With r²SCAN, we obtain for Y3Si4 (Cmcm, no. 63) an atomic volume of 20.6 Å³/atom.
Calculations on Rh5Mo4Mg (P4/mmm, no. 123) with r²SCAN yield an atomic volume of 14.6 Å³/atom.
Calculations on Ga2Zn3Rh2 (C2/m, no. 12) with r²SCAN yield an atomic volume of 13.8 Å³/atom.
Measurements on Zn3Mn (Pm-3m) find a volume of 14.38 Å³/atom (diffraction). Calculations on Zn3Mn (P6_3/mmc, no. 194) with r²SCAN yield an atomic volume of 14.0 Å³/atom.
In the lab, C49H26 (P1) shows a volume of 10.42 Å³/atom (120 K, diffraction). With r²SCAN+rVV10, we obtain for C49H26 (P1, no. 1) an atomic volume of 9.9 Å³/atom.
With r²SCAN+rVV10, we obtain for GaLa5Se8 (I-4, no. 82) an atomic volume of 26.6 Å³/atom.
Calculations on K2CeHgS4 (P2/m) with r²SCAN+rVV10 yield an atomic volume of 25.9 Å³/atom.
With r²SCAN, we obtain for Ni20Sc3B6 (Fm-3m, no. 225) an atomic volume of 10.1 Å³/atom.
Calculations on In2Pt6H (Fm-3m, no. 225) with r²SCAN yield an atomic volume of 14.7 Å³/atom.
With r²SCAN+U, we obtain for Co3Sr2O8 (P-1, no. 2) an atomic volume of 12.0 Å³/atom.
As measured, CeCuGa3 (I4mm) has a volume of 18.84 Å³/atom (293 K, diffraction). With r²SCAN, we obtain for CeCuGa3 (I4mm) an atomic volume of 18.6 Å³/atom.
Calculations on CsCo4Cl8 (P3) with r²SCAN+U+rVV10 yield an atomic volume of 25.1 Å³/atom.
With r²SCAN+U, we obtain for InNiCsF6 (Imma, no. 74) an atomic volume of 17.0 Å³/atom.
Calculations on Ba3MgRuIrO9 (P-3m1) with r²SCAN yield an atomic volume of 13.7 Å³/atom.
With r²SCAN, we obtain for Zr4Ti2In3N3 (C2/c) an atomic volume of 16.4 Å³/atom.
Calculations on TiLi2KCl6 (P-1, no. 2) with r²SCAN+U+rVV10 yield an atomic volume of 24.8 Å³/atom.
Calculations on MgHfRhPt (F-43m) with r²SCAN yield an atomic volume of 16.4 Å³/atom.
With r²SCAN+rVV10, we obtain for C26H36N4O6 (P-1, no. 2) an atomic volume of 8.3 Å³/atom.
Experimentally, Cr2Se3 (R-3) has a volume of 19.49 Å³/atom (diffraction). With r²SCAN, we obtain for chromium(III) selenide (Cr2Se3) (C2/m, no. 12) an atomic volume of 20.0 Å³/atom.
Calculations on CrMg30YO32 (P4/mmm, no. 123) with r²SCAN+U yield an atomic volume of 9.6 Å³/atom.
Calculations on C10H10N2S6Zn (C2/c) with r²SCAN+rVV10 yield an atomic volume of 13.5 Å³/atom.
Calculations on SnAg2SiS4 (Pmn2_1, no. 31) with r²SCAN yield an atomic volume of 22.8 Å³/atom.
Calculations on CrNi12Pt3 (P4/mmm) with r²SCAN yield an atomic volume of 11.7 Å³/atom.
With r²SCAN, we obtain for AlMnCrNb (F-43m, no. 216) an atomic volume of 13.9 Å³/atom.
Calculations on FeCoF4 (P2_1/c, no. 14) with r²SCAN+U yield an atomic volume of 11.9 Å³/atom.
Calculations on C14H14Mn2N2O16P2 (P-1, no. 2) with r²SCAN+rVV10 yield an atomic volume of 9.8 Å³/atom.
Calculations on V3NpCs2F12 (R-3m, no. 166) with r²SCAN+U yield an atomic volume of 16.6 Å³/atom.
Calculations on Zn12Rh5La2 (R-3m, no. 166) with r²SCAN yield an atomic volume of 16.3 Å³/atom.
Calculations on Pu2UCs3S6 (C2/m, no. 12) with r²SCAN+rVV10 yield an atomic volume of 30.2 Å³/atom.
Calculations on MnTa2(P2O7)3 (P21/c) with r²SCAN+U yield an atomic volume of 13.6 Å³/atom.
Calculations on BiAl2La5 (I4/mcm, no. 140) with r²SCAN yield an atomic volume of 32.3 Å³/atom.
With r²SCAN, we obtain for AlZrPt2 (Pnma, no. 62) an atomic volume of 16.8 Å³/atom.